Calculated properties

As measured, BeAlSiO4(OH) (P21/c) has a bulk modulus of 159 GPa (euclase, single crystal, isothermal, pressure derivative assumed 4, static compression). At the r2SCAN level, monoclinic BeAlSiO4(OH) (P21/c) shows a bulk modulus B0 of 158 GPa.

Measurements on Ta (Im-3m) find a bulk modulus of 200 GPa (300 K). According to AM05, Ta (Im-3m) has a bulk modulus B0 of 209 GPa.

In experiments on CdS (greenockite, P63mc), the bulk modulus is 62.7 GPa (single crystal, 298 K, adiabatic). According to PBE+D3, cubic cadmium sulphide (F-43m) has a bulk modulus B0 of 59 GPa.

In experiments on MnF2 (P42/mnm), the bulk modulus is 89.81 GPa (rutile, 298 K, adiabatic, Hill average from single-crystal elastic constants, ultrasonic pulse). At the PBE level, rutile manganese(II) fluoride shows a bulk modulus B0 of 84 GPa.

In the lab, Be3Mn4Si3O12S (P-43n) shows a bulk modulus of 111 GPa (helvite, single crystal, single-crystal compression). According to vdW-DF-cx, Be3Mn4Si3O12S (P-43n) has a bulk modulus B0 of 115 GPa.

When Bi12SiO20 (I23) is measured, the bulk modulus is 63 GPa (powder, synchrotron X-ray diffraction under pressure). At the r2SCAN+rVV10 level, sillenite bismuth silicon oxide shows a bulk modulus B0 of 70 GPa.

In the lab, Ta4AlC3 (P63/mmc) shows a bulk modulus of 260 GPa. According to LAK, Ta4AlC3 MAX phase has a bulk modulus B0 of 249 GPa.

In experiments on KCN (cubic, Fm-3m), the bulk modulus is 14.3 GPa (single crystal, 298 K, derived from single-crystal elastic constants). At the PBE0 level, KCN (Pmmn) shows a bulk modulus B0 of 16 GPa.

When K2Ca(CO3)2 (R-3m) is measured, the bulk modulus is 48.8 GPa (single crystal, 298 K, single-crystal synchrotron XRD in helium to 6 GPa). At the HSE06, Reuss's bound, as under hydrostatic pressure level, K2Ca(CO3)2 (R-3m) shows a bulk modulus B0 of 41 GPa.

As measured, Sr3(PO4)2 (R-3m) has a bulk modulus of 89.5 GPa (powder, room-temperature synchrotron XRD in multianvil press to 20 GPa). At the rVV10 level, alpha-strontium phosphate shows a bulk modulus B0 of 95 GPa.

When CeOs4P12 (Im-3) is measured, the bulk modulus is 150 GPa (filled skutterudite, LaFe4P12 type, x-ray diffraction). At the B3LYP level, skutterudite CeOs4P12 shows a bulk modulus B0 of 171 GPa.

When MgF2 (P42/mnm) is measured, the bulk modulus is 105.1 GPa (Brillouin scattering at room temperature). According to AM05, rutile MgF2 (P42/mnm) has a bulk modulus B0 of 93 GPa.

In the lab, Mg2Si (Fm-3m) shows a bulk modulus of 55 GPa. At the RPBE level, cubic magnesium silicide (Fm-3m) shows a bulk modulus B0 of 52 GPa.

At the revPBE level, hexagonal cesium manganese bromide (P63/mmc) shows a bulk modulus B0 of 8 GPa.

In the lab, Mg3Al2Si3O12 (Ia-3d) shows a bulk modulus of 177 GPa (298 K, adiabatic). According to r2SCAN, Reuss's bound at 300 K, Mg3Al2Si3O12 (Ia-3d) has a bulk modulus B0 of 167 GPa.

Experiment gives NaF (Fm-3m) a bulk modulus of 46.48 GPa (298 K, isothermal). At the vdW-DF-cx level, rock-salt sodium fluoride (Fm-3m) shows a bulk modulus B0 of 44 GPa.

At the HSE06+D3 level, jadarite (NaLiHSiB3O8) shows a bulk modulus B0 of 57 GPa.

Experiment gives BiB3O6 (C2) a bulk modulus of 38 GPa (high-pressure powder XRD). According to HSE06, Reuss's bound, as under hydrostatic pressure, BIBO (bismuth triborate) has a bulk modulus B0 of 32 GPa.

Experiment gives PbBi2S4 (Pnma) a bulk modulus of 51 GPa (galenobismutite, single crystal, third-order Birch-Murnaghan fit to 20.9 GPa, X-ray diffraction under pressure). At the rVV10 level, orthorhombic PbBi2S4 (Pnma) shows a bulk modulus B0 of 47 GPa.

In experiments on RbBH4 (Fm-3m), the bulk modulus is 14.5 GPa. According to revPBE+D3, cubic rubidium borohydride (F-43m) has a bulk modulus B0 of 12 GPa.

According to r2SCAN+D4, monoclinic niobium triselenide (P21/m) has a bulk modulus B0 of 41 GPa.

Experiment gives PbTe (Fm-3m) a bulk modulus of 40.1 GPa. At the vdW-DF3-opt2 level, rock-salt lead telluride (Fm-3m) shows a bulk modulus B0 of 43 GPa.

According to MS2, sinoite (disilicon dinitride oxide) has a bulk modulus B0 of 131 GPa.

At the PBE0, Reuss's bound, as under hydrostatic pressure level, tetragonal LTB (I41cd) shows a bulk modulus B0 of 37 GPa.